At the SevenNet-l3i5 (machine-learned potential) level, LaGeSi (space group I-4m2, #119) shows a heat of formation of -0.68 eV/atom.
According to PBEsol, the Ga₂NAs (11-20) surface (space group P3m1, #156) (9.0-Å-thick slab) has a ⟨dNN⟩ of 2.094 Å, a slab thickness d between the centres of the outermost atoms of 8.571 Å and a shortest nearest-neighbor distance of 1.826 Å.
According to PBEsol, the (110) surface of zinc-blende InSb (space group F-43m) (9.2 Å film) has an EA of 3.87 eV. Experimentally, it has an electron affinity of 4.59 eV (single crystal, (110) face, photoelectric threshold minus gap).
At the rVV10 level, a two-dimensional structure of BN (boron nitride) shows an EA of 1.40 eV.
At the r2SCAN level, the PtPd₂Ni₃Si₃ (010) surface (space group Amm2, #38) (5.3-Å-thick slab) shows a calculated bandgap of 0.00 eV.
According to SevenNet-0 (machine-learned potential), a neutral P antisite on the As site (P_{As}) (site 1 of 3) in Ga₂AsP (space group P3m1, #156) (vs. pure elements, 36 atoms/cell) has a ΔEf of -0.20 eV.
At the PBE level, the (100) surface of tetragonal WSi2 (space group I4/mmm) (4.8 Å film) shows a surface energy γ of 2.64 J m⁻².
According to MACE-MPA-0 (machine-learned potential), In3GaSb4 (space group Amm2) has a Debye characteristic temperature from elastic data of 191.1 K.
According to r2SCAN, Sc3In2N5 (space group I4/mmm) has a unit-cell edge length a of 3.229 Å, a cell length c of 23.00 Å, a calculated density of 6.019 g/cm3, a ⟨dNN⟩ of 2.255 Å and an average bond length from In to its 6 closest atoms of 2.300 Å.
According to SevenNet-l3i5 (machine-learned potential), Sc₂GeSiO₇ (space group Cm, #8) has a bulk modulus K of 147 GPa.
At the PBEsol level, the neutral In vacancy (V_{In}) in InAs (indium monoarsenide) (space group P3m1, #156) (36-site supercell, μ_As at the As-rich limit) (remark: doubtful) shows a ΔEf of 2.89 eV.
According to PET-OMAD-S (machine-learned potential), clausthalite (lead monoselenide) has a highest Γ-point phonon frequency of the simulation cell of 74.34 cm⁻¹.
At the PBE level, the (11-20) surface of Mg2SSe (space group P3m1) (10.3 Å film) shows a ⟨dNN⟩ of 2.464 Å, a slab thickness d between the centres of the outermost atoms of 8.850 Å and a shortest nearest-neighbor distance of 2.364 Å.
At the PBEsol level, the AgCu₂AuSn₂ (100) surface (space group I4mm, #107) (8.2-Å-thick slab) shows a density of states within about 0.2 eV of the Fermi energy of 0.373 states/eV per atom.
At the r2SCAN+D3(BJ) level, the (11-20) surface of LiAlPI (space group R3m) (6.3 Å film) (remark: doubtful: the cells may differ in a second way, such as a distortion that only some of them made, so their differences needn't come from the stated change) shows an ionization energy of 5.03 eV.
According to PBE+D4, BiSeCl (bismuth selenide chloride) (space group Pnma, #62) has a calculated bandgap of 1.55 eV.
According to PBEsol, a neutral Ga vacancy in GaAl3N4 (space group P-42m) (under -3% of biaxial strain in the (001) plane, 32-atom cell) has a calculated widest band gap in the vicinity of the Fermi level of 2.477 eV and a calculated ε(lowest unoccupied) − ε(highest occupied) of 0.456 eV. As measured, Al0.75Ga0.25N (alloy, wurtzite, P63mc) has a band gap of 5.25 eV (film, 300 K, deep-UV photoluminescence).
At the PBE level, the neutral Sc vacancy (V_{Sc}) in ScAlO₃ (scandium orthoaluminate) (space group R3c, #161) (vs. pure elements, 40 atoms/cell) (remark: doubtful: it includes the strain energy of another functional's geometry) shows a ΔEf of 12.56 eV.
According to PBEsol, Mn₃AlC (space group Pm-3m, #221) has a density of states within about 0.4 eV of the Fermi energy of 0.867 states/eV per atom, a spin polarization around the Fermi energy of -25.22 % and a largest single-site spin moment (m_max) of 1.283 Bohr magnetons. In experiments on it, the ordered moment is 1.25 μB (perovskite type, for Mn).
According to HSE06, a neutral Ti antisite on the Hf site (Ti_{Hf}) in Hf₂TiSnO₈ (space group Immm, #71) (24-atom simulation cell) has a calculated widest band gap in the vicinity of the Fermi level of 3.432 eV and a calculated ε(lowest unoccupied) − ε(highest occupied) of 3.432 eV.
At the SevenNet-l3i5 (machine-learned potential) level, the neutral As vacancy (V_{As}) (next to 1 Ga and 3 In) in In₃GaP₂As₂ (space group P3m1, #156) (vs. pure elements, 32 atoms/cell) shows a ΔEf of 1.94 eV.
According to PBE, the FeRu (110) surface (space group P4/mmm, #123) (9.1-Å-thick slab) (remark: doubtful) has a density of states within about 0.2 eV of the Fermi energy of 1.743 states/eV per atom.
At the PBE level, a (10-10)-oriented film of MgIn₅ (~10 Å thick ({11-20} of the parent hexagonal lattice), outermost In replaced by Ag) shows a ⟨dNN⟩ of 2.846 Å, a separation of the outermost nuclei along the surface normal of 6.566 Å and a nearest-neighbour separation between a substitutional atom and the host film of 2.790 Å.
At the PBEsol level, LaPd2As2 (space group Fmmm) shows a calculated bandgap of 0.00 eV. Experiment gives LaPd2As2 (collapsed 122 structure) a band gap of 0 eV (a metal, no gap).
According to PBE+D3(BJ), a sheet of CuAlAsI (space group R3m) (2 layers) has a ⟨dNN⟩ of 2.499 Å, a separation of the outermost nuclei along the surface normal of 11.14 Å and an average interlayer distance d of 6.974 Å.
At the HSE06@PBE level, the Ge₃SSeTe (010) surface (space group Cm, #8) (6.0-Å-thick slab) shows a calculated bandgap of 1.06 eV.
At the RPBE level, the (100) surface of SnP (space group I4mm) (7.6 Å film) shows a surface energy γ of 0.41 J m⁻².
At the RPBE level, ZnCr₂Se₄ (space group Fd-3m, #227) (remark: doubtful: it includes the strain energy of another functional's geometry) shows a heat of formation of -0.56 eV/atom.
At the vdW-DF-C09 level, a (10-10)-oriented surface of BaZnO₂ (barium zinc oxide) (space group P3₁21, #152) (11.9-Å-thick slab) shows an EA of 1.66 eV.
According to WC, InGaN2 (space group P-4m2) (remark: doubtful: it includes the strain energy of another functional's geometry) has a formation energy referenced to the F-43m phases of InN and GaN of 45.80 meV per atom.
At the EAM (force field) level, the (10-10) surface of PdNi2 (space group P-3m1) (6.9 Å film) shows a surface energy γ of 1.70 J m⁻².
At the ADP (force field) level, the bcc elemental chromium (110) surface (10.1-Å-thick slab) shows a surface energy γ of 2.20 J m⁻². Experiment gives Cr (bcc, Im-3m) a mean surface energy of 2.2 J/m².